First-principles data

Crystal & Space group & Case & measured & Theory & Remark & Highest zone-center phonon frequency [cm-1] \\
\hline
Cs$_{3}$RbNa$_{2}$As$_{2}$ & P3m1, no. 156 & - & - & GGA-PBEsol & without LO-TO splitting & 147 \\
La3Hg2 & I4/mmm & - & - & HSEsol & without LO-TO splitting & 87 \\
NbPt$_{6}$Ga & P4/mmm, no. 123 & - & - & MACE-MPA-0 (machine-learned potential) & without LO-TO splitting & 199 \\
Sr$_{2}$Sc$_{2}$O$_{2}$S$_{3}$ & C2/m, no. 12 & - & - & r²SCAN & without LO-TO splitting & 683 \\
chalcopyrite MgGeAs$_{2}$ & - & under 1.5 GPa pressure & - & GGA-PBEsol & without LO-TO splitting & 299 \\
LiBiSSe & R3m, no. 160 & - & - & r²SCAN & without LO-TO splitting & 250 \\
VWMoRu & F$\bar{4}$3m, no. 216 & - & - & LDA & without LO-TO splitting & 240 \\
ZnBr$_{3}$ & C2, no. 5 & lattice fixed to that of CdBr$_{3}$ & - & WC & without LO-TO splitting & 224 \\
Li2NaAsBr6 & R-3 & - & - & GGA-PBEsol & without LO-TO splitting & 297 \\
BeGaAlTe4 & I-4 & - & - & PBEsol+D3(BJ)-ATM+SOC & without LO-TO splitting & 484 \\
BeCu$_{2}$GeTe$_{4}$ & I$\bar{4}$2m, no. 121 & lattice fixed to that of BeCu$_{2}$SiTe$_{4}$ & - & PET-OMAD-S (machine-learned potential) & without LO-TO splitting & 485 \\
Pt2RhAl & P4/mmm & - & - & r²SCAN & without LO-TO splitting & 239 \\
In$_{3}$GaPAs$_{3}$ & P3m1, no. 156 & - & - & PET-OMat-S (machine-learned potential) & without LO-TO splitting & 299 \\
In$_{2}$GaNAs$_{2}$ & P3m1, no. 156 & - & - & r²SCAN & without LO-TO splitting & 569 \\
PbBrI & P2$_{1}$/m, no. 11 & (100) in-plane biaxial strain of -2% & - & r2SCAN+rVV10 & without LO-TO splitting & 129 \\
Sr3Al2As4 & C2/c & -0.75% biaxial strain in the (100) plane & - & GGA-PBEsol & without LO-TO splitting & 348 \\
rock-salt CaO & Fm-3m & +3% uniaxial strain along [110], other dimensions held & unstrained CaO (Fm-3m): highest zone-centre phonon 295 cm⁻¹ (infrared dielectric response) & GGA-PBEsol & without LO-TO splitting & 278 \\
Tl$_{3}$VSe$_{4}$ & I$\bar{4}$3m, no. 217 & - & highest zone-centre phonon 365.9 cm⁻¹ (300 K, Raman) & GGA-PBEsol & without LO-TO splitting & 373 \\
TiSnPtS$_{6}$ & R3, no. 146 & - & - & rVV10 & without LO-TO splitting & 318 \\
VNi & P4/mmm, no. 123 & - & - & r²SCAN & without LO-TO splitting & 287 \\
C15 TiCo$_{2}$ & - & applied [001]–[110] shear of +1.8% & - & GGA-PBEsol & without LO-TO splitting & 394 \\
LaLuSe$_{3}$ & Pnma, no. 62 & - & - & r²SCAN & without LO-TO splitting & 208 \\
Heusler Fe$_{2}$GaV & - & (001) in-plane biaxial strain of -2.25% & - & r²SCAN & without LO-TO splitting & 339 \\
L21 TiCu$_{2}$Al & - & uniaxial strain ∥ [110]: +1.5% & - & r²SCAN & without LO-TO splitting & 305 \\
Ca$_{2}$Au$_{2}$PAs & P3m1, no. 156 & under 4 GPa pressure & - & r²SCAN & without LO-TO splitting & 250 \\
BiSbO$_{4}$ & Cm, no. 8 & - & BiSbO4 (C2/c): highest zone-centre phonon 783 cm⁻¹ (powder, Raman) & r²SCAN & without LO-TO splitting & 794 \\
MgLu$_{3}$C & Pm$\bar{3}$m, no. 221 & - & - & GGA-PBEsol & without LO-TO splitting & 296 \\
Cu$_{2}$NiSiO$_{4}$ & P2/m, no. 10 & - & - & PET-OMat-S (machine-learned potential) & without LO-TO splitting & 755 \\
HfTiBS & P6$_{3}$mc, no. 186 & - & - & HSE06 & without LO-TO splitting & 613 \\
ordered PbS$_{0.8}$Te$_{0.2}$ & R$\bar{3}$m, no. 166 & (11$\bar{2}$0) in-plane biaxial strain of +1% & - & GGA-PBEsol & without LO-TO splitting & 224 \\
TiRhZn & P4mm, no. 99 & - & - & PET-OMat-S (machine-learned potential) & without LO-TO splitting & 272 \\
MgSeO4 & Pmn21 & - & - & GGA-PBEsol & without LO-TO splitting & 917 \\